| compound | symmetry | system | method | remark | result | experiment |
|---|---|---|---|---|---|---|
| Cu2HgAl2S5 (copper mercury aluminum sulfide) | Cm | ordered Cm structure with 53% unlike-atom pairs | PBEsol | - | calculated density 4.617 g/cm³; mean nearest-neighbor separation 2.265 Å; unit cell dimension a 6.624 Å; cell parameter along the b axis 19.14 Å; lattice constant c 6.561 Å; conventional unit cell angle β 110.4 degrees | - |
| ordered Hg0.5Zn1.5SnO3 | P4mm | - | r²SCAN+rVV10 | - | formation enthalpy -1.1 eV per atom | - |
| CsMg3CdSb3 | Pmm2 | - | HSE06 | - | calculated min. direct gap 1.205 eV | - |
| intermetallic TiW2 | P6_3/mmc | - | r²SCAN | - | volume per atom 17 Å^3/atom | - |
| SnPt2Se6 (tin platinum selenide) | C2/m | uniaxially strained by +1% along [010], zero transverse strain | r²SCAN+D3(BJ) | doubtful: a control may not isolate what it is meant to, or may not be quite as described | directionally averaged hole effective mass (harmonic mean) 0.479 m₀ | - |
| C6H2Br2N2O | P2_12_12_1 | at 4 GPa | HSE12s | - | electron effective mass m* 2.73 m₀ | - |
| RbHg2AlTe4 (rubidium mercury aluminum telluride) | I222 | - | rSCAN | - | directionally averaged hole effective mass (harmonic mean) 0.972 m₀ | - |
| C8H6N2O2Te4 | P-1 | at 4 GPa | LDA | - | calculated electronic band gap 0.0 eV | - |
| TiV5Cr2 | I4/mmm | - | SevenNet-l3i5 (machine-learned potential) | - | volume per atom 13 Å^3/atom | - |
| intermetallic NbRuCoGa | F-43m | - | PBEsol | - | DOS within ~0.2 eV of E_F 0.575 states/eV per atom; mean Fermi velocity ⟨v_F⟩ 2.581 10⁵ m/s; spin polarisation in the vicinity of the Fermi level 69.85 %; modulus of rigidity (Hill average) 64.58 GPa; E_VRH 177.2 GPa; elastic stiffness c11 272.5 GPa | - |
| intermetallic Ni3Sn2Bi | Cmcm | - | vdW-DF2 | - | DOS within ~0.4 eV of E_F 0.526 states/eV per atom | - |
| Li3SbS4 (lithium tetrathioantimonate) | I4/mmm | - | r²SCAN | - | volume per atom 18 Å^3/atom | - |
| Ta2O5 (ditantalum pentoxide) | C2/m | ε_[100] = +2.4%, uniaxial | HSE06+BSE | - | binding energy of the lowest Q = 0 exciton 0.733 eV; lowest bright exciton energy 4.043 eV; n(589 nm) with excitonic effects 2.078 | unstrained Ta2O5 (phase not stated): refractive index 2.27 (at 488 nm) |
| Pd5AgSe (palladium silver selenide) | P4/mmm | - | PBEsol | - | volume per atom 16 Å^3/atom | - |
| AuZn5 | P4/mmm | - | PBEsol | - | volume per atom 15 Å^3/atom | - |
| ordered WS1.5Se0.5 | R3m | - | HSE06+D3(BJ) | - | calculated electronic band gap 1.3 eV | - |
| intermetallic Sr3Mg4Y | P4/mmm | - | PBEsol | without LO-TO splitting | highest Γ-point phonon frequency 197 cm⁻¹ | - |
| MgC2 (magnesium dicarbide) | P4_2/mnm | +1.5% (110) biaxial strain, out-of-plane dimension fixed | PBEsol | - | electron effective mass m* 0.43 m₀ | - |
| ScCu7O12 | Im-3 | +1.5% biaxial strain in the (110) plane | PBEsol | - | volume per atom 9 Å^3/atom | - |
| C13H16Ru | P-1 | at 2 GPa | optB88-vdW | - | volume per atom 8 Å^3/atom | C13H16Ru (P-1) at ambient pressure: volume 8.54 Å³/atom (100 K, diffraction) |
| Al3AuO6 (aluminum gold oxide) | P-1 | at 4 GPa | r²SCAN | - | calculated min. direct gap 2.142 eV | - |
| Ge5C7 | Cm | - | PBEsol | - | DOS within ~0.4 eV of E_F 0.191 states/eV per atom | - |
| BaCaCdP2 | Cmc21 | - | SG4 | - | directionally averaged hole effective mass (harmonic mean) 0.295 m₀ | - |
| intermetallic TaMo6 | Fmmm | - | HISS | - | calculated electronic band gap 0.0 eV | - |